{"formula": "MoV2HfO6", "sg": "R3", "xc": "r2SCAN+U", "V/N [A^3/atom]": 11}
{"formula": "NiCo6La12", "sg": "Im-3", "xc": "r²SCAN", "V/N [A^3/atom]": 27}
{"formula": "NbKF6", "sg": "P4_2/mcm", "xc": "r²SCAN", "V/N [A^3/atom]": 17, "observed": "NbKF6 (P-4c2): volume = 16.85 Å³/atom (diffraction)"}
{"formula": "Sc5Pd2", "sg": "Ibam", "xc": "r²SCAN", "V/N [A^3/atom]": 21}
{"formula": "Mo4Ta5", "sg": "I4/mmm", "xc": "r²SCAN", "V/N [A^3/atom]": 17}
{"formula": "FeCs3Se3", "sg": "Cmce", "xc": "r2SCAN+rVV10", "V/N [A^3/atom]": 37}
{"formula": "Sm3Cu2CmO8", "sg": "P4mm", "xc": "r²SCAN", "V/N [A^3/atom]": 13}
{"formula": "RhMg3Ca2", "sg": "R-3m", "xc": "r²SCAN", "V/N [A^3/atom]": 24}
{"formula": "TmDy2Cs3Se6", "sg": "C2/m", "xc": "r2SCAN+rVV10", "V/N [A^3/atom]": 31}
{"formula": "Ni5VTi6", "sg": "P2/m", "xc": "r²SCAN", "V/N [A^3/atom]": 14}
{"formula": "RbKZn2AsP", "sg": "P3m1", "xc": "r2SCAN+rVV10", "V/N [A^3/atom]": 26}
{"formula": "CrO3", "sg": "P2_1/c", "xc": "r2SCAN+rVV10", "V/N [A^3/atom]": 14, "observed": "CrO3 (Ama2): volume = 14.71 Å³/atom (diffraction)"}
{"formula": "USc3Tl4S8", "sg": "R-3m", "xc": "r²SCAN", "V/N [A^3/atom]": 24}
{"formula": "CuPdSrAs2", "sg": "I-4m2", "xc": "r²SCAN", "V/N [A^3/atom]": 19}
{"formula": "CoPS", "sg": "Pca2_1", "xc": "r²SCAN", "V/N [A^3/atom]": 13}
{"formula": "FeO(SO4)", "sg": "C2/c", "xc": "r2SCAN+U", "V/N [A^3/atom]": 12}
{"formula": "BaMg4Ag2", "sg": "R-3m", "xc": "r²SCAN", "V/N [A^3/atom]": 26}
{"formula": "C13H8AuN3S2", "sg": "C2", "xc": "r2SCAN+rVV10", "V/N [A^3/atom]": 12}
{"formula": "LaScP", "sg": "I4/mmm", "xc": "r²SCAN", "V/N [A^3/atom]": 24}
{"formula": "Al2BaSi2", "sg": "I4/mmm", "xc": "r²SCAN", "V/N [A^3/atom]": 22, "observed": "Al2BaSi2 (Pnma): volume = 23.17 Å³/atom (90 K, diffraction)"}
{"formula": "Co2CaGeC", "sg": "Cmcm", "xc": "r²SCAN", "V/N [A^3/atom]": 14}
{"formula": "PuMgBa2S5", "sg": "Cmc2_1", "xc": "r2SCAN+rVV10", "V/N [A^3/atom]": 26}
{"formula": "Ni7Zr4Ge6", "sg": "Im-3m", "xc": "r²SCAN", "V/N [A^3/atom]": 14}
{"formula": "Sc3P2Se", "sg": "P-3m1", "xc": "r²SCAN", "V/N [A^3/atom]": 19}